compound	symmetry	case	theory	remark	result	experiment
Al4 Co1 Cu4 Ni1	Cm, No. 8	uniaxial strain ∥ [001]: +0.5%	PBEsol	-	atomic volume 12.9 A^3/atom	-
Ca1 O6 Ru2 Sr1	P4/mmm, No. 123	-	r2SCAN	-	DOS within ~0.2 eV of E_F 0.231 states/eV per atom; spin polarization around the Fermi energy -65.79 %; largest local magnetic moment (spin contribution) 1.478 μ_B	-
tetragonal scheelite BVO	I4₁/a, No. 88	uniaxial strain ∥ [001]: -3%	HSE06	-	lattice constant a 5.158 Å; cell parameter along the c axis 11.28 Å; ρ_calc 7.168 g cm⁻³; nearest-neighbor distance averaged over all atoms 1.830 Å; shortest bond length from O to its first coordination sphere 1.710 Å; d_max from O to its first coordination shell 1.710 Å	unstrained BiVO4 (pucherite, Pbcn): density = 6.57 g/cm³; unstrained BiVO4 (tetragonal scheelite type, I41/a): a = 5.147, c = 11.722 Å
LiAlSiS4	I-4	-	DD-RSH-CAM	-	calculated VBM–CBM gap 5.27 eV	-
C1 Sc2 Sn1 Zn1	P4/mmm, No. 123	-	MACE-MPA-0 (machine-learned potential)	-	elastic constant C44 65.34 GPa; Voigt-Reuss-Hill Poisson ratio ν_VRH 0.219; v_L (polycrystal) 5.383 km s⁻¹; polycrystalline transverse sound velocity 3.230 km s⁻¹; θ_D^el 413.4 K	-
C₂₈H₂₂O₂S₄	P2₁/c, No. 14	P = 0.5 GPa	rVV10	-	reciprocal of the direction-averaged inverse hole effective mass 1.384 m₀	-
Se3 Te3 Ti1 Zr2	P3m1, No. 156	-	MS-PBEl	-	optical reflectance for 589 nm light 36.70 %; RI at 589 nm 3.152; extinction coefficient κ (λ = 589 nm) 1.637; RI at 193 nm 1.673; extinction coefficient κ (λ = 193 nm) 1.610	-
Mn7Si	Fm-3m	-	PET-OMat-S (machine-learned potential)	-	frequency of the lowest Γ-point optical mode (negative values denote imaginary frequencies) 130.4 cm-1	-
Mg1 Pb2 Se3	Immm, No. 71	-	HSE06	-	calculated E_g (direct) 1.643 eV; reciprocal of the direction-averaged inverse hole effective mass 0.208 m₀	-
Au1 Co3 N1	P4̄m2, No. 115	-	SevenNet-0 (machine-learned potential)	not the ground state	E_f 0.11 eV per atom	-
delafossite ScCuO₂	R3̄m, No. 166	under biaxial strain of +1.5% in the (112̄0) plane	HSE06	-	lattice constant a 3.257 Å; cell parameter along the c axis 17.36 Å; ρ_calc 4.445 g cm⁻³; nearest-neighbor distance averaged over all atoms 1.927 Å; shortest bond length from O to its first coordination sphere 1.860 Å; d_max from O to its first coordination shell 1.860 Å	unstrained ScCuO2 (delafossite, R-3m): a = 3.22, c = 17.099 Å
Cd1 K2 Si1 Te4	Fmm2, No. 42	under biaxial strain of +0.75% in the (010) plane	PBEsol	-	reciprocal of the direction-averaged inverse hole effective mass 0.591 m₀; energy relative to the unstrained structure 0.494 meV atom⁻¹; average in-plane normal stress (+ tensile, − compressive) 0.330 GPa	-
CuAu-I-type platinum manganese	-	-	PBEsol	-	atomic volume 13.9 A^3/atom	volume = 13.79 Å³/atom (diffraction)
Sc2SbTe	Pmmn	on the lattice of Sc2SbSe	OFR2	-	DOS within ~0.2 eV of E_F 0.446 states/eV per atom	-
4H-SiC	P63mc	started as P63mc (form 2)	PBEsol	-	ΔE relative to R3m -0.39 meV atom⁻¹	-
RbReF6	Fm-3m	-	PBEsol	-	calculated VBM–CBM gap 0.00 eV	-